DFT results

Calculations on Co$_6$Sn$_5$Al [Cmmm] (+1.2% biaxial strain in the (010) plane) with r²SCAN yield a cell volume per atom of 14.8 Å^3/atom. With r2SCAN+rVV10, we obtain for FePt$_2$Ag [P4/mmm] a density of states N(E) averaged over approximately E$_F$ ± 0.2 eV of 0.471 states/eV per atom, a Fermi-surface average of v$_F$ of 6.021 10⁵ m/s, a near-E$_F$ spin polarization of -40.75 % and a largest local magnetic moment (spin contribution) of 3.391 μB. With PBEsol, we obtain for MnCo$_2$Pd$_9$ [P4/mmm] (on the lattice of MnCo2Ni9) a S-wave velocity of the polycrystalline material of 3.708 km s⁻¹ and a θ$_D$^el of 566.6 K. With PBEsol+SOC, we obtain for ZrCoNiCu [Pmmm] (on the lattice of TiCoNiCu) a net magnetization of 0.00 Bohr magnetons per atom. Calculations on MnNi$_2$Li [Fm$\bar{3}$m] (on the lattice of MnPd2Li) with PBEsol yield a compression modulus of 38 GPa. Calculations on Fe$_5$Pt$_4$Ni [P4/mmm] (-1.5% uniaxial strain along [001]) with HSE12s yield a density of states N(E) averaged over approximately E$_F$ ± 0.2 eV of 0.402 states/eV per atom, a near-E$_F$ spin polarization of -48.71 % and a largest local magnetic moment (spin contribution) of 3.563 μB. Calculations on Lu2Ni3MnGe4 [P-4m2] with r²SCAN yield a density of states N(E) averaged over approximately E$_F$ ± 0.2 eV of 0.439 states/eV per atom, a near-E$_F$ spin polarization of 7.32 % and a largest local magnetic moment (spin contribution) of 3.499 μB. With rev-vdW-DF2, we obtain for NiAs-type magnesium telluride [P6$_3$/mmc] a cell volume per atom of 26.3 Å^3/atom. When MgTe (P63mc) is measured, the volume is 33.00 Å³/atom (diffraction).